Q: What does PBEsol give for ZrSiC$_2$ [P6$_3$mc, hexagonal]?
A: The a-axis lattice constant is 3.315 Å, the c lattice constant is 22.18 Å, the D$_{calc}$ is 4.510 g/cm³ and the mean nearest-neighbour distance is 1.963 Å.

Task: estimate the PBEsol result for V$_2$TaNbO$_8$ [Imm2, orthorhombic] (FM ordering).
Answer: volume 10.8 Å³/atom

Q: What does PBEsol give for La$_3$Os$_4$Fe$_4$B$_6$ [Fmm2, orthorhombic]?
A: The density of states N(E) averaged over approximately E$_F$ ± 0.4 eV is 0.748 states/eV per atom, the spin polarization near the Fermi level is -25.06 % and the largest atomic spin magnetic moment is 1.352 μ_B.

Q: What does LDA give for zinc-blende GaN [F-43m] (at 3 GPa)?
A: The volume is 11.1 Å³/atom.
Measurements on GaN (P63mc) at ambient pressure find a volume of 11.52 Å³/atom (diffraction).

Task: estimate the optB88-vdW result for SnPtS$_3$Se [P3m1, trigonal] (under biaxial strain of +1.6% in the (0001) plane, other dimensions fixed).
Answer: E$_{strained}$ − E$_{unstrained}$ 6.452 meV per atom and average in-plane normal stress (+ tensile, − compressive) 2.786 GPa

Q: What does PBEsol0 give for ScIn$_2$GaO$_6$ [R3, rhombohedral]?
A: The theoretical lowest direct bandgap is 4.824 eV.

Task: estimate the rVV10 result for 1T-ZrSe$_2$.
Answer: Hill shear modulus 22.60 GPa, Young's modulus (Voigt–Reuss–Hill average) 55.91 GPa, E − E(P21/c) -88.44 meV per atom and Poisson's ratio from the Hill-averaged bulk and shear moduli 0.237

Q: What does WC give for cubic LaAlO$_3$ [Pm$\bar{3}$m, cubic]?
A: The volume is 10.8 Å³/atom.
Measurements on it find a volume of 11.08 Å³/atom (diffraction).

Q: What does GW (G₀W₀@PBEsol) give for orthorhombic perovskite BaTiO$_3$ (ε$_{biax}$ = -1.2% in the (100) plane)?
A: The theoretical lowest direct bandgap is 4.340 eV.
In experiments on unstrained BaTiO3 (tetragonal, P4mm), the smallest direct gap is 3.05 eV (single crystal, 298 K, from k^2 extrapolation, optical absorption edge).

Q: What does revPBE+D3(BJ) give for K$_5$NaSe$_3$ [P$\bar{6}$2m, hexagonal]?
A: The volume is 34.5 Å³/atom.

Task: estimate the LAK result for VOCl [Pmmn, orthorhombic] (ε$_{biax}$ = -2.4% in the (001) plane).
Answer: total magnetic moment per atom 0.67 μB/atom

Q: What does PBEsol give for MnPd [P4/mmm]?
A: The E$_f$ is -0.16 eV/atom.

Task: estimate the r²SCAN result for La$_2$Sc$_2$InGa$_2$N$_7$ [Imm2, orthorhombic].
Answer: E$_f$ -0.91 eV/atom

Q: What does PBE+D3(BJ) give for rock-salt AgCl [Fm-3m] (started as P21/m)?
A: The volume is 21.2 Å³/atom.
Experimentally, it has a volume of 21.33 Å³/atom (diffraction).

Q: What does PBEsol give for Y$_6$ScInN$_8$ [R$\bar{3}$m, rhombohedral] (under biaxial strain of -3% in the (10$\bar{1}$0) plane, other dimensions fixed)?
A: The mean nearest-neighbour distance is 2.321 Å, the shortest center-to-vertex distance in the Y coordination polyhedron is 2.319 Å and the maximum first-shell bond length around yttrium is 2.399 Å.

Task: estimate the PBEsol result for a sheet of NbRhS4.
Answer: mean nearest-neighbour distance 2.369 Å, z$_{max}$ − z$_{min}$ of the atomic positions 3.247 Å, a-axis lattice constant 3.425 Å, cell parameter along the b axis 11.23 Å and average of the 8 shortest interatomic distances from the Nb site 2.568 Å